Computed values

Task: estimate the LDA result for a (100) slab of monoclinic In₅Ag₄ [C2/m] (15.0 Å thick film) (remark: doubtful).
Answer: electronic density of states near the Fermi level (within about 0.2 eV) 0.361 states/eV per atom

Q: What does PBEsol+SOC give for a 2D sheet of rhombohedral Pt₃MnO₈ [R-3m] (2-layer slab) (remark: not the ground state)?
A: The net magnetic moment μ is 0.25 μ_B/atom.

Task: estimate the AM05 result for the point defect Cs_K (next to 6 Br) in tetragonal K₅HBr₄ [I4/mmm] (1 out of 15).
Answer: substitution energy E_sub -0.01 eV

Task: estimate the HSEsol result for the point defect Br_I in orthorhombic Cr₂Se₂ClI [Pmm2] (1 out of 4).
Answer: calculated largest gap near EF 0.909 eV, calculated energy of the lowest unoccupied state relative to the highest occupied state 0.909 eV, net spin magnetisation per cell 24 μB and largest atomic spin magnetic moment 3.142 μB

Experiment gives Fe2B (I4/mcm) an ordered moment of 1.9 μB (tetragonal CuAl2-type, for Fe).
Q: What does PBEsol give for tetragonal Fe₂B [I4/mcm]?
A: The electronic density of states near the Fermi level (within about 0.4 eV) is 0.874 states/eV per atom, the spin polarization near the Fermi level is -4.77 % and the largest atomic spin magnetic moment is 1.694 μB.

Q: What does HSE12 give for a thin (001)-oriented layer of PbLiCsSe₂ (≈10-Å-thick layer with the outermost Cs substituted by Rb, indices in the ordered crystal's lattice basis)?
A: The EA is 2.11 eV.

Task: estimate the PBEsol+D3(BJ) result for the neutral point defect Csᵢ in monoclinic HgLiCsSe₂ [C2/m] (pure-element reservoirs, 30-atom supercell) (remark: doubtful: it includes the strain energy of another functional's geometry).
Answer: energy of formation 0.49 eV

Q: What does r2SCAN give for the point defect C_N in hexagonal SnSc₃N₂ [P6₃/mmc] (1 out of 12)?
A: The electronic density of states near the Fermi level (within about 0.4 eV) is 0.254 states/eV per atom.

Task: estimate the MACE-MPA-0 (machine-learned potential) result for a neutral As interstitial in AgAsO3 [R-3] (30-atom cell, from the pure elements).
Answer: energy of formation 1.84 eV

Task: estimate the OFR2 result for Al substituting for Hf in AlB2-type HfB2 [P6/mmm] (25% Al).
Answer: electronic density of states near the Fermi level (within about 0.4 eV) 0.114 states/eV per atom

Task: estimate the r2SCAN+SOC result for the (0001) surface of PtCu3 [P63/mmc] (8.4 Å film).
Answer: specific surface energy 1.60 J m-2

Task: estimate the HSEsol result for monoclinic Cu₃Ag₄ [C2/m].
Answer: calculated bandgap energy 0.00 eV

Task: estimate the r2SCAN result for the neutral point defect V_C in trigonal Mo₃TaCN₃ [P3m1] (supercell size: 32 atoms).
Answer: electronic density of states near the Fermi level (within about 0.4 eV) 0.406 states/eV per atom

Q: What does HISS give for orthorhombic AlNbHf₂ [Cmcm]?
A: The electronic density of states near the Fermi level (within about 0.4 eV) is 0.654 states/eV per atom.

Task: estimate the r2SCAN+D3(BJ) result for a 2D sheet of TiHf₂S₆.
Answer: calculated largest gap near EF 1.075 eV and calculated energy of the lowest unoccupied state relative to the highest occupied state 1.075 eV

Q: What does r2SCAN give for the point defect Si_Al in tetragonal Al₄Ga₃Sr [P4/mmm] (1 out of 16)?
A: The lattice parameter along the a axis is 4.534 angstrom, the lattice parameter c is 7.849 angstrom, the average of the 5 shortest interatomic distances from the doping site is 2.604 angstrom and the ΔV/V (per-atom volumes) is 0.108 %.

Q: What does PBEsol give for CrPd12Sn3 [P4/mmm]?
A: The electronic density of states near the Fermi level (within about 0.4 eV) is 0.653 states/eV per atom, the spin polarization near the Fermi level is 34.37 % and the largest atomic spin magnetic moment is 2.832 μB.

Q: What does r2SCAN+D3(BJ) give for a 2D sheet of monoclinic Pt₄S₃Se₅ [Cm] (1 ML)?
A: The energy of cleavage is 0.44 J m-2.

Q: What does PBE0 give for the point defect Al_Ga (site 6 of 7) in monoclinic Ga₇InPSb₇ [Cm] (1 out of 14)?
A: The calculated largest gap near EF is 1.443 eV and the calculated energy of the lowest unoccupied state relative to the highest occupied state is 1.443 eV.

Task: estimate the HSE06 result for the point defect Cu_Ni (site 2 of 2) in monoclinic Ni₃GeS₂Se₂ [C2] (1 out of 12) (remark: doubtful: it includes the strain energy of another functional's geometry).
Answer: substitution energy E_sub -0.15 eV

Q: What does HSEsol give for the (100) surface of SrIrSi [P4/nmm] (6.1 Å film)?
A: The calculated bandgap energy is 0.00 eV.

Task: estimate the HSE06 result for the neutral point defect Bᵢ in orthorhombic Al₃Co [Cmcm] (aluminum-rich, 24 atoms/cell) (remark: doubtful: it includes the strain energy of another functional's geometry).
Answer: energy of formation 2.40 eV

Task: estimate the r2SCAN+rVV10 result for a 2D sheet of orthorhombic CoFePI [Pmm2] (2-layer slab).
Answer: mean NN distance 2.227 angstrom, vertical distance between the top and bottom atoms 8.108 angstrom and mean layer spacing 5.412 angstrom

Q: What does vdW-DF-cx give for a neutral Ga-on-Ta antisite (3-fold site) in Ta5GaB2 [Fmmm] (32-atom cell, from the pure elements) (remark: doubtful: it includes the strain energy of another functional's geometry)?
A: The energy of formation is 2.30 eV.

Task: estimate the vdW-DF-cx result for monoclinic Bi₂Sb₄S₄Te₅ [Cm] (remark: doubtful: the gap is so narrow that the bands may be crossed or inverted).
Answer: calculated bandgap energy 0.04 eV

Q: What does HSE06 give for the (110) surface of MnCo4Al5 [P4/mmm] (4.0 Å film)?
A: The net magnetic moment μ is 1.05 μ_B/atom.

Task: estimate the HSE06 result for orthorhombic Sn₈As₆SeS [Immm].
Answer: calculated bandgap energy 0.00 eV

Task: estimate the r2SCAN result for the point defect Mo_Mn in tetragonal Ir₇Mn [I4/mmm] (1 out of 4).
Answer: substitution energy E_sub -0.39 eV

Q: What does PBEsol+DMFT give for rhombohedral RuLaBa₂O₆ [R-3] (remark: not the ground state)?
A: The largest local d moment surviving at long times in the paramagnet is 2.403 μB and the largest instantaneous d-shell magnetic moment is 2.712 μB.

Q: What does r2SCAN give for tetragonal Sn₂Si₅C [I-4]?
A: The electron band mass is 0.25 m_e.

Task: estimate the PBEsol result for tetragonal NiPdLa₄ [P4/mcc].
Answer: bulk modulus 51 GPa

Q: What does HSE06 give for S substituting for Te in Cd3HgSe2Te2 [Cmm2] (1 in 8)?
A: The calculated largest gap near EF is 0.908 eV and the calculated energy of the lowest unoccupied state relative to the highest occupied state is 0.908 eV.